YCu, (110) film, about 7 Å thick, with Zn for the outermost Y
functional: PBE
density of states within about 0.2 eV of the Fermi energy: 0.624 states/eV per atom

GeSi5 [C2/m]
functional: GFN1-xTB (tight binding)
elastic Debye temperature θD: 482.0 K

cubic SrF2(110) slab [Fm-3m], thickness t = 6.1 Å
functional: PBE
remark: doubtful
calculated energy band gap: 5.81 eV

monoclinic Cu2GeS3
functional: PET-MAD-S 1.6 (machine-learned potential)
mean atomic volume: 18.3 A^3/atom

Fe3Co(010) slab [Cmmm], thickness t = 8.1 Å
functional: r2SCAN
remark: doubtful: it includes the strain energy of another functional's geometry
surface energy: 2.58 J/m²

La2Si3N4O3(100) slab [P-42_1m], thickness t = 11.7 Å
functional: PBEsol
surface energy: 2.28 J/m²

hexagonal MoP(11-20) slab, thickness t = 4.8 Å
functional: PBEsol
remark: doubtful
density of states within about 0.2 eV of the Fermi energy: 0.404 states/eV per atom

ordered Ga0.75Al0.25Sb(11-20) slab [P3m1], thickness t = 10.8 Å
functional: PBEsol
electron affinity (EA): 3.94 eV

Sc2Te3 [R-3m], 2D form, 1-layer-thick film
functional: PBE+D3(BJ)
electron effective mass m*: 0.45 m0

ordered TiSi0.5Ge0.5 [C2/m]
functional: PET-MAD-S 1.6 (machine-learned potential)
bulk modulus B0: 124 GPa

cubic ZnSe(110) slab, thickness t = 10.0 Å
functional: revPBE+D3(BJ)
electron affinity (EA): 3.59 eV
experiment: electron affinity 4.12 eV ((110) face, photoemission ionisation energy minus band gap)

In4GaSb3As2 [Cm]
functional: LDA
mean atomic volume: 30.0 A^3/atom